Q: What does r²SCAN+rVV10 give for NiFeTi4 in P4/mmm, no. 123?
A: The calculated band gap is 0.00 eV.

Task: estimate the PBEsol result for a neutral vanadium monovacancy (site 3 of 7) in Mo3V13 in Amm2, no. 38 (32-atom cell, Mo-rich).
Answer: defect formation energy 2.90 eV

Task: estimate the PBEsol result for bromine at the selenium position in ordered YTe0.5Se0.5 in R3m, no. 160 (1 in 7) (remark: doubtful).
Answer: density of states within about 0.4 eV of the Fermi level 0.436 states/eV per atom

Q: What does HSE12 give for YbAu4 in C2/m?
A: The density of states within about 0.4 eV of the Fermi level is 0.263 states/eV per atom.

Task: estimate the PET-OMat-S (machine-learned potential) result for neutral gallium on the arsenic site (site 3 of 5) in Ga7As5Sb2 in P1, no. 1 (28-atom cell, from the pure elements).
Answer: defect formation energy 1.51 eV

Q: What does PBEsol give for Ti2AlC in R3m?
A: The density of states within about 0.2 eV of the Fermi level is 0.352 states/eV per atom and the mean Fermi velocity is 4.129 10⁵ m/s.

Task: estimate the r2SCAN result for Ti3FeRu5Si3 in Imm2.
Answer: energy of formation -0.88 eV/atom

Task: estimate the HSE06 result for Zn2Rh3Mo (1 0 1) in P4/mmm, no. 123 (10.9 Å film).
Answer: work function 4.10 eV

As measured, Al7As4Sb3 (alloy, F-43m) has a band gap of 1.64 eV (film, photocurrent spectrum).
Task: estimate the HISS result for a neutral Al vacancy (site 1 of 4) in Al7As4Sb3 in Imm2 (28-atom cell).
Answer: calculated widest gap near the Fermi level 0.899 eV, calculated gap between filled and empty levels 0.000 eV, net spin moment of the cell 1 μB and largest spin moment on one atom 0.327 μB

Q: What does HSE06 give for ScZr3Cu4 in P4/mmm?
A: The density of states within about 0.2 eV of the Fermi level is 0.875 states/eV per atom.

Task: estimate the r²SCAN+SOC result for a neutral phosphorus monovacancy (site 1 of 4) in Ga2InP2As in P3m1, no. 156 (36-atom cell).
Answer: calculated gap between filled and empty levels 0.000 eV

Task: estimate the MS-B86bl result for ordered Mg0.4Cd0.6S0.4Se0.6 in Cm, no. 8.
Answer: hole mass (harmonic mean over directions) 0.595 m_e

Q: What does PBEsol give for CaSrSb in I4/mmm, no. 139?
A: The lowest optical phonon at the zone centre (negative if imaginary) is 64.12 cm⁻¹.

Task: estimate the r2SCAN result for Ba2AgIn3Sn4 in P-4m2.
Answer: density of states within about 0.4 eV of the Fermi level 0.333 states/eV per atom

Q: What does r2SCAN give for cadmium at the zinc position in orthorhombic perovskite zinc metagermanate (1 in 8)?
A: The substitution energy is 0.89 eV.

Q: What does r2SCAN give for RuCrNb2 (1 1 0) in P4/mmm, no. 123 (4.4 Å film)?
A: The density of states within about 0.2 eV of the Fermi level is 0.904 states/eV per atom, the spin polarisation near the Fermi level is -29.87 % and the largest spin moment on one atom is 2.669 μB.

Task: estimate the r²SCAN+SOC result for Pd5Sc4Y in P4/mmm, no. 123.
Answer: calculated band gap 0.00 eV

Task: estimate the PET-OMat-S (machine-learned potential) result for arsenic at the silicon position in Mn5Si3-type Zr5Si3 in P63/mcm, no. 193 (1 in 12).
Answer: substitution energy -0.60 eV

Q: What does r²SCAN-L give for Bi substituting for Te in Pb2CdSeTe2 in P-3m1 (1 in 8) (remark: doubtful: it includes the strain energy of another functional's geometry)?
A: The substitution energy is 1.76 eV.

Task: estimate the HSE06 result for the (010) surface of Rb2LiAs in Cmcm (16.4 Å film).
Answer: calculated smallest direct gap 0.350 eV

Task: estimate the PBEsol result for Sr5Ca3Ni2S12 in R32 (remark: doubtful: the gap is so narrow that the bands may be inverted).
Answer: mean electron mass 0.48 m_e

Task: estimate the r²SCAN+rVV10 result for MnLa2KO5 in Immm, no. 71.
Answer: volume 15.2 Å³/atom

Q: What does HSE06 give for neutral interstitial oxygen in AlPt2 in I4/mmm, no. 139 (27-atom cell, Al-rich) (remark: doubtful: it includes the strain energy of another functional's geometry)?
A: The defect formation energy is 0.65 eV.

Task: estimate the mBEEF result for neutral magnesium on the indium site (site 1 of 2) in SnIn4Mg7 in P-3m1, no. 164 (48-atom cell).
Answer: density of states within about 0.4 eV of the Fermi level 0.332 states/eV per atom